Crystal & Space group & System & Theory & Remark & Result & measured \\
\hline
ordered HfSe₁.₈Te₀.₂ & P3m1 & biaxially strained by -2% in the (0001) plane & r²SCAN+D3(BJ) & - & a-axis length 3.687 Å; unit cell dimension c 31.61 Å; density 7.722 g/cm³; mean nearest-neighbor separation 2.660 Å; minimum distance from Hf to its nearest neighbors 2.624 Å; distance from Hf to its farthest first-shell neighbor 2.857 Å & - \\
C8H2F4O4 & C2/m & at 4.5 GPa & HSE06+D3 & - & calculated direct band gap 5.306 eV; harmonic mean of the directional hole effective masses 3.956 m0 & - \\
La2V2B3 & C2/m & on the lattice of La2V2C3 & r²SCAN & - & D(E) averaged from about 0.2 eV below to about 0.2 eV above E_F 0.587 states/eV per atom & - \\
fluorite-type SiO₂ & - & - & LDA & - & energy difference ΔE with respect to the C2/m phase 1039 meV atom⁻¹ & - \\
ordered Mg₀.₂₅Hg₀.₇₅Se₀.₇₅Te₀.₂₅ & Amm2 & - & BLYP & - & E_f -0.6 eV/atom & - \\
MoGe₂ & Pnma & - & SOGGA & - & D(E) averaged from about 0.4 eV below to about 0.4 eV above E_F 0.158 states/eV per atom & - \\
MgTlO6Cl & P312 & - & GGA-PBEsol & - & elastic tensor component C33 174.8 GPa; elastic tensor component C44 14.88 GPa; isotropic Poisson ratio (VRH) 0.369; longitudinal acoustic velocity (polycrystalline average) 5.115 km/s; polycrystalline shear wave velocity 2.332 km/s; elastic Debye temperature θ_D 352.3 K & - \\
hexagonal GaS & - & shear strain of +4.5% between the [112̄0] and [11̄00] directions & rev-vdW-DF2 & - & calculated direct band gap 1.423 eV & unstrained GaS (P63/mmc): smallest direct gap = 3.05 eV \\
O1-NiO2 & P-3m1 & +3% uniaxial strain along [0001] & DD-r²SCANH & - & calculated VBM–CBM gap 2.5 eV & - \\
NpPt & Cmcm & +1% biaxial strain in the (001) plane & optB88-vdW & - & magnetic moment 1.9 μB/atom & - \\
C₁₀H₄N₂S₂ & P1̄ & - & GLLB-SC & - & average electron effective mass 2.64 m0 & - \\
CaYCo & Cmcm & magnetic moments reversed on every other (100) plane & GGA-PBEsol & - & D(E) averaged from about 0.4 eV below to about 0.4 eV above E_F 1.164 states/eV per atom; largest atomic spin magnetic moment 0.418 μB; energy relative to the ferromagnetically initialized state 3.25 meV per Co atom & - \\
TaCo₂Al₅ & I4/mmm & - & TPSS & doubtful: it includes the strain energy of another functional's geometry & E_f -0.5 eV/atom & - \\
post-perovskite MgGeO₃ & - & - & LAK & - & volume 9 A^3/atom & MgGeO3 (C2/c): volume = 10.88 Å³/atom (293 K, diffraction) \\
In₂NbVO₈ & P2 & - & LDA & - & E_f -2.5 eV/atom & - \\
zinc blende CdSe & - & - & GGA-PBEsol & - & elastic tensor component C44 22.47 GPa; isotropic Poisson ratio (VRH) 0.367; longitudinal acoustic velocity (polycrystalline average) 3.598 km/s; polycrystalline shear wave velocity 1.650 km/s; elastic Debye temperature θ_D 181.7 K & CdSe (P63mc): Poisson's ratio = 0.37, longitudinal speed of sound = 3.57 km/s (single crystal, low temperature, resonant Brillouin scattering), transverse speed of sound = 1.622 km/s (polycrystal, 295 K, ultrasonic pulse-echo), Debye temperature = 180 K \\
Xe & Im-3m & - & LAK & - & onset energy of strong light absorption (abs. coeff. 10/μm) 7.133 eV; reflectance R at λ = 589 nm 3.919 %; refractive index at 589 nm 1.494; extinction coefficient at 589 nm 0.000; refractive index at 193 nm 1.799; extinction coefficient at 193 nm 0.012 & Xe (solid, Fm-3m): refractive index = 1.49 (40 K) \\
Cd₃SnS₃Te & Amm2 & - & HSE & - & calculated VBM–CBM gap 0.0 eV & - \\
Au₂CuGa & P4/mmm & - & r²SCAN & - & density 14.16 g/cm³; mean nearest-neighbor separation 2.729 Å; a-axis length 4.244 Å; unit cell dimension c 3.433 Å; average Au-site bond length (12 nearest neighbors) 2.820 Å & - \\
GeSi5 & P-3m1 & - & r²SCAN & - & calculated VBM–CBM gap 0.6 eV & - \\
TiNiAl₆ & C2 & - & OFR2 & - & D(E) averaged from about 0.4 eV below to about 0.4 eV above E_F 0.410 states/eV per atom & - \\
RuFe2Al3 & P4/mmm & - & r²SCAN+SOC & - & D(E) averaged from about 0.2 eV below to about 0.2 eV above E_F 0.808 states/eV per atom; largest atomic spin magnetic moment 1.759 μB; maximum absolute m_orb over all atomic sites 0.045 μB & - \\
W₆AgSe₈ & R3̄ & - & PET-OMat-S (machine-learned potential) & - & elastic tensor component C44 33.90 GPa; isotropic Poisson ratio (VRH) 0.293; longitudinal acoustic velocity (polycrystalline average) 3.175 km/s; polycrystalline shear wave velocity 1.718 km/s; elastic Debye temperature θ_D 206.5 K & - \\
TiSiO4 & Pmmm & -3% biaxial strain in the (001) plane & GGA-PBEsol & - & volume 9 A^3/atom & - \\
Gd2CuO4 & I4/mmm & -2.4% uniaxial strain along [100], other dimensions held & GGA-PBEsol & - & magnetic moment 2.0 μB/atom & - \\
Ag₂Cu₂O₃ & I4₁/amd & - & MACE-MPA-0 (machine-learned potential) & - & E_f -0.5 eV/atom & - \\
Ba₃Si₂Ge₂ & Immm & - & GGA-PBEsol & - & lowest q = 0 optical phonon frequency ν_opt (minus sign if imaginary) 48.50 cm^-1 & - \\
HfMo₂S₈ & P3̄m1 & - & TASK & - & average electron effective mass 0.70 m0 & - \\
A15 V₃Co & - & biaxially strained by -2% in the (110) plane & HSE & - & calculated VBM–CBM gap 0.0 eV & - \\
ordered Sb₀.₅P₀.₅As₂Ga₂ & R3m & - & PET-MAD-S 1.6 (machine-learned potential) & - & elastic tensor component C11 100.4 GPa; elastic tensor component C12 43.08 GPa; elastic tensor component C13 28.90 GPa; elastic tensor component C33 104.1 GPa; elastic tensor component C44 -39.71 GPa & - \\
TiTaRe3 & Fmm2 & - & r²SCAN & - & volume 15 A^3/atom & - \\
Al5GaP5As & Pmm2 & - & GFN1-xTB (tight binding) & - & VRH shear modulus G 36.01 GPa; VRH Young's modulus 92.06 GPa; isotropic Poisson ratio (VRH) 0.278; H_V (empirical estimate) 5.438 GPa; longitudinal acoustic velocity (polycrystalline average) 6.487 km/s; polycrystalline shear wave velocity 3.596 km/s & - \\